GGA-PBEsol gives orthorhombic CoNi₂Si₆ [Immm] (under uniaxial strain of -1% in the [100] direction) a volume per atom of 12.7 Å³/atom.

GGA-PBEsol gives NdMn2Si2 [I4/mmm] (+2.25% uniaxial strain along [110]) a lattice constant a of 3.920 angstrom, a c-axis length of 10.34 angstrom, a density of 6.487 g/cm3, an average nearest-neighbor distance of 2.487 angstrom, a min. Nd–1NN distance of 3.030 angstrom and a first-shell Nd bond distance (max.) of 3.244 angstrom. Measurements on unstrained NdMn2Si2 (I4/mmm) find a = 4.003, c = 10.716 Å (diffraction).

PET-OMat-S (machine-learned potential) gives orthorhombic Ag₇In₅ [Imm2] (remark: without LO-TO splitting) a highest phonon wavenumber at q = 0 (without LO–TO splitting) of 160 1/cm.

PET-MAD-S 1.6 (machine-learned potential) gives monoclinic SrHfSb₆ [Cm] a volume per atom of 28.8 Å³/atom.

SevenNet-l3i5 (machine-learned potential) gives rhombohedral TiCu [R-3m] a volume per atom of 14.9 Å³/atom. Experiment gives TiCu (P4/mmm) a volume of 14.08 Å³/atom (diffraction).

HSE06@PBE gives GaBPSb [P3m1] (-1.6% biaxial strain in the (10-10) plane) a calculated bandgap of 0.96 eV.

GGA-PBEsol predicts that Eu2MgO3 [Immm] (-2.4% biaxial strain in the (010) plane, other dimensions held) has a net magnetic moment μ of 2.33 μB per atom.

GGA-PBEsol gives Ni [Fm-3m] a bulk modulus of 227 GPa. In the lab, it shows a bulk modulus of 187.6 GPa (0 K).

GGA-PBEsol gives Sc6GaN7 [Immm] (-0.5% biaxial strain in the (001) plane) a strain energy per atom of 0.919 meV atom⁻¹ and a mean biaxial stress (tension positive) of -2.458 GPa.

GGA-PBEsol gives W2TiTaO8 [Cm] (on the lattice of W2TiVO8) (remark: doubtful: it relaxed to a cell whose proportions differ from the given one's by over 8%) a calculated bandgap of 0.00 eV.

PET-MAD-S 1.6 (machine-learned potential) predicts that orthorhombic ZrPb [Pnma] has a volume per atom of 24.6 Å³/atom.

r²SCAN predicts that Na11Li3Co2O9 [P3] has a net magnetic moment μ of 0.24 μB per atom.

HSE predicts that double perovskite Ba₂ZnMoO₆ (at 4 GPa) has a calculated bandgap of 3.60 eV.

HSE06@PBE predicts that a freestanding sheet of Bi₂Sb₄Te₉ (-2% equibiaxial in-plane strain) has a calculated Eg^dir of 1.365 eV.

GGA-PBEsol gives hexagonal Ta₄NbP₅ [P-6m2] a volume per atom of 15.5 Å³/atom.

PET-OMat-S+D3(BJ) (machine-learned potential) predicts that InGaPAs [P3m1] (+1% biaxial strain in the (11-20) plane) has a strain energy per atom of 1.881 meV atom⁻¹ and a mean biaxial stress (tension positive) of 1.260 GPa.

LDA gives zinc-blende BP [F-43m] a bulk modulus of 169 GPa. When BP (F-43m) is measured, the bulk modulus is 173 GPa.

LDA predicts that ZrHf3Si4 [Cmc21] (Cmc21 order with 40% unlike pairs) (remark: doubtful: it includes the strain energy of another functional's geometry) has a formation energy per atom of -0.93 eV atom⁻¹.

GGA-PBEsol predicts that trigonal Sr₃Nb₂TiO₉ [P-3m1] has a near-Fermi-level density of states (DOS, window half-width ≈ 0.4 eV) of 0.216 states/eV per atom.

HSE gives tetragonal YAgOS [I-4m2] (at 6 GPa) a calculated bandgap of 1.03 eV.

HSE06@PBE predicts that W2TeO9 [Cmmm] (-3.6% uniaxial strain along [100]) has a calculated bandgap of 2.33 eV.

WC predicts that trigonal CrTiNbN₃ [P3m1] ((0001) plane strained biaxially by -3%) has a net magnetic moment μ of 0.36 μB per atom.

PET-MAD-S 1.6 (machine-learned potential) predicts that tetragonal KInTe₂ [I4/mcm] has a volume per atom of 35.0 Å³/atom. Experimentally, it has a volume of 33.53 Å³/atom (diffraction).

GGA-PBEsol gives orthorhombic MnFe₂Co [Pmmm] (under uniaxial strain of -1.5% in the [100] direction) a net magnetic moment μ of 2.01 μB per atom.

MACE-MPA-0 (machine-learned potential) gives hexagonal CsBa₂AsCl₂ [P-6m2] (under uniaxial strain of +1.5% in the [11-20] direction) a lowest zone-center optical phonon frequency (negative if imaginary) of 29.96 1/cm.

GGA-PBE gives trigonal Zn₂SeTe [P3m1] a bulk modulus of 48 GPa.

GGA-PBEsol predicts that monoclinic TaVMoO₈ [Cm] (at 10 GPa) has a conduction-band effective mass of 1.05 m0.

rev-vdW-DF2 predicts that AlTiGeN [P-6m2] (at 6 GPa) has a volume per atom of 14.8 Å³/atom.

WC gives cubic La₃GaBr₃ [Pm-3m] a near-Fermi-level density of states (DOS, window half-width ≈ 0.2 eV) of 0.318 states/eV per atom.

r²SCAN predicts that MgCdZn2O4 [Amm2] (+1.6% uniaxial strain along [010]) has a conduction-band effective mass of 0.23 m0.

PBE+U gives cubic Gd₂Ni₂₁C₆ [Fm-3m] a net magnetic moment μ of 0.47 μB per atom.

GGA-PBEsol predicts that cubic BaAl₂ [Fd-3m] has a lattice constant a of 8.392 angstrom, a density of 4.300 g/cm3 and an average nearest-neighbor distance of 3.138 angstrom. In the lab, it shows a = 8.702 Å.